First-principles data

Within PBE, Mo1 N2 Zr1 (11-20) [P-6m2] (thickness t = 9.0 Å) is found to have a work function of 3.71 eV.
Within LDA, a (110)-oriented film of indium antimonide (thickness ≈ 9 Å, P substituted for the outermost Sb) is found to have a mean distance to the nearest neighbour of 2.614 Å, a height between the outermost atoms of 6.669 Å and a distance from a replaced site to the nearest atom of the rest of the film of 2.529 Å.
Within PBE, a (110)-oriented film of Ge1 Ni1 Pt1 Si1 (film thickness ca. 7 Å, Miller indices {110} in the underlying tetragonal lattice, V substitution at the outermost Ge positions) is found to have a calculated band gap of 0.00 eV.
Nb1 O4 V1 [Imm2] was studied in r2SCAN, where its density of states within about 0.4 eV of the Fermi level equals 0.095 states/eV per atom, its spin polarisation near the Fermi level equals 83.88 % and its largest spin moment on one atom equals 1.276 μB.
WC-type niobium nitride (11-20) (thickness t = 4.4 Å) was studied in PBEsol, where its surface energy equals 3.25 J/m2.
Within PBEsol, Fe3 Ge2 Hf3 Pb1 [P-62m] (remark: doubtful: the cell and its end members may not have kept one structure) is found to have an energy of mixing from HfFeGe and HfFePb in the P-62m structure of 21.35 meV/atom.
Within PBE, Hf3SnSi2Ge2O16 [Pmm2] is found to have a hole mass (harmonic mean over directions) of 1.656 m_e and an energy of mixing from Sn2SiGeO8 and Hf2SiGeO8 in the Immm structure of 5.563 meV/atom.
Sb substituting for Si in Si3GeO8 [R-3] (1 in 6) was studied in PBE (remark: doubtful: the moment doesn't fit the electron count, so bands are partly filled on this k-mesh), where its net spin moment of the cell equals 0.795 μB and its largest spin moment on one atom equals 0.142 μB.
Ba1 Ca1 O6 Ti2 [P4/mmm] was studied in PBE, where its calculated band gap equals 1.80 eV.
Pb1 S1 Se1 Sn1 [R3m] was studied in PBEsol, where its lattice constant a equals 4.190 Å and its lattice constant c equals 20.51 Å.
Within PBE, a neutral Al vacancy defect (site 7 of 7) in Al11 Ni2 Ta1 Ti2 [P4mm] (32 atoms per supercell) is found to have a mean outward shift of the defect site's first shell of neighbours of -0.087 Å and a largest shift of a host atom of 0.149 Å.
Within PBE, Ca1 Cu1 P1 (11-20) [P63/mmc] (thickness t = 6.1 Å) is found to have an electron affinity of 3.64 eV.
A sheet of Sb8Se6Te3S3 was studied in LDA, where its mean electron mass equals 0.28 m_e.
Al3 N6 Sc2 Y1 [C2] was studied in PBEsol, where its calculated widest gap near the Fermi level equals 0.806 eV and its calculated gap between filled and empty levels equals 0.806 eV.
C2 Mo3 N2 Ti1 [P-3m1] was studied in LDA, where its lattice constant a equals 2.851 Å and its lattice constant c equals 11.08 Å.
Within PBEsol+D3, a (10-10) film of ZnO (about 8 Å thick) is found to have an ionization energy of 5.86 eV.
Within PBEsol, P substituting for O (next to 2 Si) in GeSiN2O [Cm] (1 in 6) is found to have a lattice constant a of 5.623 Å, a lattice constant b of 9.394 Å, a lattice constant c of 4.980 Å, a mean distance from the doped site to its 2 nearest neighbours of 2.215 Å and a change in volume per atom of 2.626 %.
GeSb2Se4 [R3m] was studied in LDA (remark: doubtful: the gap is so narrow that the bands may be inverted), where its hole mass (harmonic mean over directions) equals 0.180 m_e.
Within PBE, Ba3 Bi1 N1 (10-10) [P63/mmc] (thickness t = 20.2 Å) is found to have a calculated band gap of 0.46 eV.
Co1 Ni1 Si2 [P21] was studied in PBE, where its shortest distance between two atoms equals 2.320 Å.
ZnCdTi3O8 [R3m] was studied in r2SCAN, where its hole mass (harmonic mean over directions) equals 1.988 m_e and its energy of mixing from Zn2Ti3O8 and Cd2Ti3O8 in the R-3m structure equals 18.46 meV/atom.
A neutral W vacancy defect in C3 Ta2 W1 [P21/m] (24 atoms per supercell, pure elements as reference) was studied in MACE-MPA-0 (machine-learned potential), where its defect formation energy equals 1.77 eV.
ordered TiSi0.5Ge0.5 (010) [C2/m] (thickness t = 3.6 Å) was studied in PBEsol, where its density of states within about 0.2 eV of the Fermi level equals 1.443 states/eV per atom.
Within PET-OMAD-S (machine-learned potential), ordered Ga0.5Al0.5N (010) [Cm] (thickness t = 4.7 Å) is found to have a surface energy of 2.15 J/m2.
N2 O1 Si1 Ti1 (010) [Cc] (thickness t = 11.6 Å) was studied in HSE06, where its calculated band gap equals 3.06 eV.
Within optB88-vdW, WMoS2Se2 [Cm] is found to have a calculated band gap of 0.93 eV. When WMoS2Se2 (alloy, P63/mmc) is measured, the optical gap is 1.74 eV (nanostructure, UV-Vis absorbance).
C-site P (3-fold site) in ordered Na0.25Li0.75C [Pmm2] (substitution level 1/16) was studied in PBE, where its lattice constant a equals 3.865 Å, its lattice constant b equals 4.848 Å, its lattice constant c equals 6.075 Å, its mean distance from the doped site to its nearest neighbour equals 1.645 Å and its change in volume per atom equals 4.939 %.
bcc tantalum (001) (thickness t = 14.8 Å) was studied in LDA (VWN), where its density of states within about 0.2 eV of the Fermi level equals 0.972 states/eV per atom.
The (110) surface of LaSO [Cmce] (5.4 Å film) was studied in r2SCAN, where its mean distance to the nearest neighbour equals 2.152 Å, its distance between the film's outermost nuclei equals 4.507 Å and its shortest distance between two atoms equals 2.103 Å.
Within r2SCAN, Ti-site Nb (site 2 of 3) in ordered Hf0.25Ti0.75O2 [P2] (substitution level 1/6) (remark: doubtful) is found to have a substitution energy of 1.68 eV.
Al1 Cd1 In1 Te4 [I-4] was studied in PBEsol+D3(BJ), where its volume equals 31.0 Å³/atom.
Within optB88-vdW, La1 N4 Y3 [Pm-3m] is found to have a calculated band gap of 0.00 eV.